Simulation summary

BaPI (Cc), (010) surface, 5.1 Å film
functional: r²SCAN
remark: doubtful: the cells may differ in a second way, such as a distortion that only some of them made, so their differences needn't come from the stated change
ionization potential: 4.00 eV

tetragonal ZrSiO$_{4}$ (zirconium orthosilicate) (I4$_{1}$/amd, tetragonal), (110) facet, 4.7 Å thick film
functional: RPBE
ionization potential: 7.58 eV

H2CdO2, sheet
functional: RPBE
ionization potential: 4.04 eV

(10$\bar{1}$1) rhombohedral ScInO$_{3}$ surface (R$\bar{3}$, rhombohedral), 13.2 Å thick film
functional: HSE06
ionization potential: 7.02 eV

trigonal SiSSe (P3m1, trigonal), atomically thin sheet, 3 monolayers
functional: r2SCAN+D3(BJ)
remark: doubtful
ionization potential: 6.17 eV

InS (indium(II) sulfide), atomically thin sheet
functional: PBEsol
ionization potential: 6.41 eV

(100) beta-NaFeO2-type zinc germanium dinitride surface, 5.4 Å thick film
functional: HSE06@PBE
ionization potential: 6.57 eV

ordered PbTe$_{0.25}$Se$_{0.75}$, atomically thin sheet
functional: PBE
ionization potential: 4.49 eV

(11$\bar{2}$0) h-scandium mononitride surface (P6$_{3}$/mmc, hexagonal), 9.2 Å thick film
functional: PBEsol
ionization potential: 3.08 eV

(11$\bar{2}$0) rhombohedral ordered AlP$_{0.5}$As$_{0.5}$ surface (R3m, rhombohedral), 3.9 Å thick film
functional: PBE
ionization potential: 5.90 eV

Ga$_{2}$Se$_{3}$ (digallium triselenide), thin film exposing the (010) face, approximately 12 Å thick, with Te on the outermost Se sites
functional: PBEsol
ionization potential: 5.17 eV

Lu2Se3 (Immm), (010) surface, 8.3 Å film
functional: r²SCAN
ionization potential: 5.63 eV

rock-salt PbSe (Fm-3m), (001) surface, 12.4 Å film
functional: HSE06
ionization potential: 4.80 eV

Sb2Se2Te (R3m), sheet, 1 layer
functional: HSE06@PBE
remark: doubtful
ionization potential: 5.06 eV

(11$\bar{2}$0) rhombohedral ordered Cd$_{0.2}$Zn$_{0.8}$S surface (R3m, rhombohedral), 5.8 Å thick film
functional: PBEsol
ionization potential: 6.11 eV

tetragonal HfSiSe (hafnium silicon selenide) (P4/nmm, tetragonal), (100) facet, 3.6 Å thick film
functional: PBE
ionization potential: 4.82 eV

(110) alpha-copper indium selenide surface, 4.1 Å thick film
functional: PBE+D3(BJ)
ionization potential: 5.04 eV
experimental value: CuInSe2 (I-42d): ionisation energy = 5.65 eV (single crystal, (011) face, photoelectron spectroscopy)

(110) cubic potassium silicofluoride surface, 5.7 Å thick film
functional: HSE06@PBE
ionization potential: 10.06 eV

cubic AlN (aluminium nitride) (Fm$\bar{3}$m, cubic), (001) facet, 4.0 Å thick film
functional: r²SCAN
ionization potential: 5.09 eV
experimental value: AlN (P63mc): ionisation energy = 9.5 eV (air-exposed epitaxial film, unchanged after sputter and anneal, synchrotron ARUPS)

rhombohedral GeBi$_{2}$S$_{2}$Te$_{2}$ (R3m, rhombohedral), atomically thin sheet, 1L
functional: LDA
remark: doubtful
ionization potential: 5.55 eV

ScAlO3 (R3c), (11-20) surface, 5.1 Å film
functional: PBEsol
ionization potential: 6.49 eV

(001) monoclinic CdSe$_{2}$O$_{5}$ surface (C2/c, monoclinic), 13.1 Å thick film
functional: PBEsol
ionization potential: 6.64 eV

zinc-blende GaAs (F-43m), (110) surface, 8.0 Å film
functional: rev-vdW-DF2
ionization potential: 5.10 eV
experimental value: ionisation energy = 5.5 eV (zinc blende, single crystal, (110) face, cleaved in UHV)

AlAs (aluminium arsenide), thin film exposing the (10$\bar{1}$0) face, approximately 14 Å thick, with Sb on the outermost As sites
functional: LDA
ionization potential: 4.48 eV